Calculated properties

- TiRu₂ in P6̄m2: HSE06 calculated band gap 0.0 eV
- W₂CGe in R3m: PBEsol density of states within about 0.2 eV of the Fermi level 0.524 states/eV per atom, mean Fermi velocity 5.217 10⁵ m/s, shear modulus (Hill average) 72.90 GPa, Young's modulus (Hill average) 199.1 GPa, elastic constant C11 334.8 GPa, elastic constant C12 175.7 GPa
- ZrTiS₆ in Pm, shear strain of +3.6% between the [010] and [001] directions: rVV10 calculated band gap 0.6 eV
- NbW₂Mo in F4̄3m: PET-OMAD-S (machine-learned potential) shear modulus (Hill average) 94.31 GPa, Young's modulus (Hill average) 251.4 GPa, elastic constant C11 397.8 GPa, elastic constant C12 177.2 GPa, elastic constant C44 84.94 GPa, Poisson's ratio (Hill average) 0.333
- Sc₄Au₃In in R3̄m, -2% isotropic strain within the (101̄0) plane: PET-OMat-S (machine-learned potential) energy relative to the unstrained cell 7.003 meV/atom, mean in-plane stress, positive in tension -2.764 GPa
- Hf₄MoPd in P4/mmm: r2SCAN+SOC density of states within about 0.2 eV of the Fermi level 1.157 states/eV per atom
- MgPb3Sn2S6 in C2/m, at 4 GPa: HSE06 calculated smallest direct gap 0.262 eV
- CsSrIrH₆ in F4̄3m: PBEsol bulk modulus 33 GPa
- TiZrSnSe₆ in R3: r2SCAN+rVV10 density 5.405 g/cm³, mean distance to the nearest neighbour 2.607 Å, lattice constant a 6.477 Å, lattice constant c 18.56 Å, mean distance from the Ti site to its 6 nearest neighbours 2.580 Å
- In₂Si in I4/mcm, cell parameters taken from In₂Al: PBEsol lowest optical phonon at the zone centre (negative if imaginary) 31.05 cm⁻¹
- Zn4S2SeTe in P-4m2: Stillinger-Weber (force field) bulk modulus 90 GPa
- ScZrRuCo in P4mm, -2.4% isotropic strain within the (100) plane: PET-OMat-S (machine-learned potential) energy relative to the unstrained cell 17.12 meV/atom, mean in-plane stress, positive in tension -7.123 GPa
- Zn₅SSe₃Te in R3m: PBEsol+U calculated smallest direct gap 0.544 eV
- ScHfW₄ in F4̄3m: PBEsol bulk modulus 216 GPa
- Sr2RuGa in R3m: PBEsol (remark: doubtful) mean Fermi velocity 3.278 10⁵ m/s
- Na₂AsPS₄ in P1, +2% uniaxial deformation along [001], cell otherwise fixed: PBEsol (remark: without LO-TO splitting) highest zone-center phonon 500 cm-1
- T′-La2CuO4 in I4/mmm: CHGNet 0.3.0 (machine-learned potential) lowest optical phonon at the zone centre (negative if imaginary) 90.28 cm⁻¹
- ScSeO in Cmce: HSE06 formation energy -2.5 eV/atom
- NiSi2 in Fm-3m: PBEsol+DMFT largest lasting moment of a d shell in the paramagnet 0.020 μB, largest instantaneous moment of a d shell 0.971 μB, mass enhancement of the quasiparticles 1.060
- W₂B in I4/mcm, -0.75% isotropic strain within the (110) plane: MS2 density of states within about 0.2 eV of the Fermi level 0.564 states/eV per atom
- Ba₂SeS₂ in C2/m: PET-OMat-S (machine-learned potential) elastic Debye temperature 198.1 K
- Ta₂HfC₂Si in I4mm, cell parameters taken from Ta₂NbC₂Si: PBEsol (remark: without LO-TO splitting) highest zone-center phonon 673 cm-1
- Pd₂AgAu in P2/m: EAM (force field) lowest optical phonon at the zone centre (negative if imaginary) 67.22 cm⁻¹
- Sr3MgAg2 in P4/mmm: r²SCAN volume 32 Å³/atom
- BaPtP₂ in P2/m: HSE06 volume 23 Å³/atom
- NaLaSn2O6 in R3: HSE06 formation energy -2.2 eV/atom
- Ni₂CuIn in I4̄m2: PBEsol elastic Debye temperature 328.0 K
- RbKLi2Se2 in P4mm: r2SCAN+D3(BJ) calculated smallest direct gap 3.079 eV
- PtCo₃Al₄ in P4/mmm: HSE06 volume 12 Å³/atom
- Bi₄S₃O₄ in Amm2: HSE06 calculated band gap 2.0 eV
- Mg5Ag in R32: MS0 calculated band gap 0.0 eV
- epsilon-TaN in P6̄2m, at 6 GPa: r²SCAN volume 11 Å³/atom [experimental value: TaN (P-62m) at ambient pressure: volume 11.34 Å³/atom (diffraction)]